* fcc Rh: GGA-PBEsol V/N 13.5 A^3/atom; vs observed: volume 13.75 Å³/atom (diffraction)